We ran DFT-PBEsol on Cs2BiSbO4 (P1) and found that its density is 5.793 g/cc, its average nearest-neighbor distance is 2.262 Å, its unit-cell parameter a is 7.012 Å, its b is 9.526 Å and its c-axis length is 9.913 Å.
We ran DFT-PBEsol on a nanosheet of HfZrSn2Se8 and found that its unit-cell parameter a is 3.708 Å, its b is 13.31 Å, its average nearest-neighbor distance is 2.679 Å, its z_max − z_min of the atomic positions is 3.201 Å, its shortest Se–X distance (X in the first shell) is 2.660 Å and its largest Se–ligand distance in the first coordination shell is 2.774 Å.
In experiments on unstrained GeO2 (P42/mnm), the volume is 9.22 Å³/atom (diffraction). We ran PET-OMAD-S+D3(BJ) (machine-learned potential) on GeO2 (Pccn) (biaxial ε_∥ = +4.5%, (001) plane) and found that its V/N is 16.4 Å³ per atom.
When AlBAs2 (P3m1) is calculated with rev-vdW-DF2, the V/N is 17.5 Å³ per atom.
We ran DFT-r2SCAN on MnTe (Fm-3m) and found that its magnetic moment is 2.49 μ_B/atom.
When Li4AlTaO6 (Amm2) (biaxial ε_∥ = -1.5%, (100) plane) is calculated with DFT-PBEsol, the largest Li–ligand distance in the first coordination shell is 2.081 Å and the out-of-plane strain normal to (100) is 0.852 %.
When K2HgZnAs2 (P-6m2) is calculated with PET-OMat-S (machine-learned potential), the arithmetic mean of the Voigt and Reuss shear moduli is 16.84 GPa, the Young's modulus E in the Hill approximation is 41.98 GPa, the elastic constant C11 is 77.64 GPa, the elastic constant C12 is 31.40 GPa, the elastic constant C13 is 7.06 GPa and the elastic constant C33 is 33.60 GPa.
Experiment gives PtSi (MnP type, Pnma) a density of 12.394 g/cm³ (X-ray density). We ran DFT-PBE on PtSi (P6_3mc) and found that its density is 9.480 g/cc, its average nearest-neighbor distance is 2.344 Å, its unit-cell parameter a is 3.593 Å, its c-axis length is 6.993 Å and its min. NN distance for Pt is 2.344 Å.
We ran DFT-r2SCAN on Zr2TiPdSi4 (Pm) (+2.4% biaxial strain in the (010) plane, other dimensions held) and found that its average nearest-neighbor distance is 2.534 Å, its shortest Zr–X distance (X in the first shell) is 2.713 Å and its largest Zr–ligand distance in the first coordination shell is 3.054 Å.
We ran DFT-r2SCAN on CoNiAs2 (P-3m1) (-2.4% [11-20] uniaxial strain) and found that its electronic density of states near the Fermi level (within about 0.2 eV) is 0.637 states/eV per atom and its average electron speed at the Fermi level is 4.466 10⁵ m/s.
We ran PET-MAD-S 1.6+D3(BJ) (machine-learned potential) on HgGa2S4 (Fmm2) and found that its ΔE relative to the I-4 configuration is 16.38 meV atom⁻¹.
As measured, unstrained BN (hexagonal, AA' stacking, P63/mmc) has a highest zone-centre phonon of 1367 cm⁻¹ (infrared spectroscopy). We ran DFT-PBEsol on w-BN (biaxial ε_∥ = +2%, (11-20) plane) (remark: without LO-TO splitting) and found that its maximum zone-center phonon frequency (no LO-TO splitting) is 1091 1/cm.
We ran DFT-PBE on cubic spinel ZnIn2O4 (-1% [111] uniaxial strain) and found that its unit-cell parameter a is 9.042 Å, its density is 6.453 g/cc, its average nearest-neighbor distance is 2.095 Å, its shortest O–X distance (X in the first shell) is 2.044 Å, its largest O–ligand distance in the first coordination shell is 2.208 Å and its mean transverse strain ε_trans is 0.289 %.
We ran rVV10 on ZrSn3S8 (P-3m1) (remark: without LO-TO splitting) and found that its maximum zone-center phonon frequency (no LO-TO splitting) is 333 1/cm.
When La2CoSnO6 (P4/mmm) (at 6 gigapascals) is calculated with vdW-DF-C09 (remark: doubtful), the largest atomic spin magnetic moment is 0.494 μ_B.
Experimentally, GaAs (F-43m) has a shear modulus of 46.6 GPa, a Young's modulus of 117 GPa, a C11 of 119.04 GPa (zincblende, single crystal, 298 K, adiabatic), a C12 of 56.6 GPa (298 K) and a C44 of 59.4 GPa (zinc blende). We ran PBE+D3(BJ) on GaAs and found that its arithmetic mean of the Voigt and Reuss shear moduli is 42.43 GPa, its Young's modulus E in the Hill approximation is 105.3 GPa, its elastic constant C11 is 106.6 GPa, its elastic constant C12 is 48.19 GPa and its elastic constant C44 is 54.49 GPa.